Calculated properties

[LDA] Zr3S2Te4 (P3m1): volume = 25.6 Å3/atom
[LDA] CV2 (P-3m1), ε_[11-20] = +1.2%, uniaxial: volume = 10.3 Å3/atom [experiment: unstrained CV2 (Pbcn): volume = 10.99 Å³/atom (diffraction)]
[r²SCAN] BaNiIn (P-6m2): volume = 28.9 Å3/atom
[r2SCAN+rVV10] Ni4Au (C2/m): volume = 12.1 Å3/atom
[r²SCAN] SrNbP2O8 (C2/m): volume = 13.6 Å3/atom
[vdW-DF3-opt2] wolframite-type ZnMoO4: volume = 11.0 Å3/atom [experiment: ZnMoO4 (P-1): volume = 14.27 Å³/atom (diffraction)]
[LDA] ordered CdS0.75Te0.25 (Cm), ε_[100] = -1%, uniaxial: volume = 26.4 Å3/atom
[vdW-DF3-opt2] BaNiF6 (R-3m), ε_[1-100] = -1%, uniaxial: volume = 13.4 Å3/atom
[PET-OMat-S (machine-learned potential)] AlB2N3 (Cmc21), ε_biax = +1% in the (001) plane: volume = 7.4 Å3/atom
[SCAN+rVV10] Sr2Pd3Ge (R-3m): volume = 19.8 Å3/atom
[GGA-PBEsol] LuHfGe4 (Pm) (remark: doubtful: it relaxed to a cell whose proportions differ from the given one's by over 8%): volume = 18.2 Å3/atom
[mBEEF] Rb2ZrClI5 (I4mm): volume = 44.2 Å3/atom